DFT results

Q: What does PET-OMAD-S (machine-learned potential) give for HgCa₂C₃N₆ (C2/m)?
A: The atomic volume is 14.1 Å³/atom.

Q: What does r2SCAN give for AuGeSb (F-43m) (+2% uniaxial strain along [110])?
A: The atomic volume is 23.5 Å³/atom.

Q: What does r2SCAN give for Sn₂Ta (P6₂22)?
A: The atomic volume is 20.5 Å³/atom.
When Sn2Ta (Fddd) is measured, the volume is 22.04 Å³/atom (diffraction).

Task: estimate the PBEsol result for Ti2InAl (P4/mmm) (+0.8% biaxial strain in the (100) plane).
Answer: atomic volume 17.3 Å³/atom

Task: estimate the rev-vdW-DF2 result for SnGa₂Si₃O₁₁ (P1).
Answer: atomic volume 13.8 Å³/atom

Task: estimate the vdW-DF3-opt1 result for Ni₂PdHf₃ (P4/mmm).
Answer: atomic volume 16.2 Å³/atom

Task: estimate the HSE12s result for In2Ga2PSb3 (R-3m).
Answer: atomic volume 23.9 Å³/atom

Q: What does PET-OMat-S (machine-learned potential) give for Au₉CrSc₂ (P4/mmm)?
A: The atomic volume is 18.2 Å³/atom.

Task: estimate the PET-OMAD-S (machine-learned potential) result for Ga₂Mn₂Y₂B (C2/m) (-0.5% biaxial strain in the (100) plane).
Answer: atomic volume 16.2 Å³/atom

Task: estimate the PET-OMAD-S (machine-learned potential) result for LuYH₂O₂S₂ (Pm) (+2.4% biaxial strain in the (001) plane).
Answer: atomic volume 15.1 Å³/atom

Q: What does SevenNet-0 (machine-learned potential) give for La₂SbSe (P4/mmm)?
A: The atomic volume is 32.1 Å³/atom.

Q: What does WC give for Na2PbSiSe4 (I-42m)?
A: The atomic volume is 30.8 Å³/atom.

Task: estimate the PET-OMat-S (machine-learned potential) result for Al7P2As3N2 (R3m).
Answer: atomic volume 18.8 Å³/atom

Q: What does r2SCAN give for PtPd₆ (C2/m)?
A: The atomic volume is 15.0 Å³/atom.

Task: estimate the MACE-MPA-0 (machine-learned potential) result for Pb4MnSe2Te3 (I4mm) (+2.4% biaxial strain in the (001) plane) (remark: not the ground state).
Answer: atomic volume 32.7 Å³/atom

Q: What does r2SCAN give for Al₅CuRh₄ (P4/mmm) (-1.2% biaxial strain in the (001) plane)?
A: The atomic volume is 13.0 Å³/atom.

Q: What does PBEsol give for gamma-Nb4N3 (I4/mmm)?
A: The atomic volume is 11.6 Å³/atom.

Q: What does rev-vdW-DF2 give for WMo₃S₁₂ (Cm)?
A: The atomic volume is 23.7 Å³/atom.

Q: What does PBEsol give for U2OsC2 (I4/mmm) (+3.6% biaxial strain in the (001) plane)?
A: The atomic volume is 15.2 Å³/atom.

Task: estimate the r2SCAN+SOC result for ZrRhGa (P-62m).
Answer: atomic volume 16.9 Å³/atom

Q: What does MACE-MPA-0 (machine-learned potential) give for NiUC₂ (P4/nmm)?
A: The atomic volume is 11.0 Å³/atom.

Task: estimate the r2SCAN result for Mn₆CrTi₅ (Immm).
Answer: atomic volume 12.6 Å³/atom

Q: What does MACE-MPA-0 (machine-learned potential) give for Ni6In2BiSb (P-6m2)?
A: The atomic volume is 16.3 Å³/atom.

Q: What does PBEsol give for namansilite (MnNaSi₂O₆) (spins alternating (001) planes)?
A: The atomic volume is 10.6 Å³/atom.
Measurements on MnNaSi2O6 (C2/c) find a volume of 10.60 Å³/atom (diffraction).

Task: estimate the HSE06+D3(BJ) result for C₆H₅BrN₂ (P1̄) (remark: doubtful: the cell isn't fully relaxed).
Answer: atomic volume 12.3 Å³/atom

Q: What does PBEsol give for CrW₃Ta₂N₆ (C2/m)?
A: The atomic volume is 9.9 Å³/atom.

Q: What does r2SCAN give for LaAsO₄ (I4₁/amd) (-2% biaxial strain in the (001) plane)?
A: The atomic volume is 14.6 Å³/atom.

Q: What does PBEsol give for TiRhCoGe (R3m) (-1.6% biaxial strain in the (0001) plane)?
A: The atomic volume is 12.9 Å³/atom.

Q: What does r2SCAN give for Zn₆CdSe₇ (R3m)?
A: The atomic volume is 23.5 Å³/atom.

Task: estimate the LDA result for Ge₈SiC₇ (P3m1) (at 2 GPa).
Answer: atomic volume 12.6 Å³/atom

Task: estimate the BLYP result for Lu5CSe4 (I4/m).
Answer: atomic volume 22.4 Å³/atom

Q: What does r2SCAN give for scheelite NbLaO₄?
A: The atomic volume is 14.1 Å³/atom.
In the lab, NbLaO4 (C2/c) shows a volume of 13.95 Å³/atom (diffraction).